First-principles data

## body-centered cubic Al
r²SCAN results
average volume per atom: 16.1 Å3/atom
lab value: Al (Fm-3m): volume 16.41 Å³/atom (diffraction)

## MgSc2V2Cd (Cmmm), +2.4% biaxial strain in the (001) plane
MACE-MPA-0 (machine-learned potential) results
average volume per atom: 20.0 Å3/atom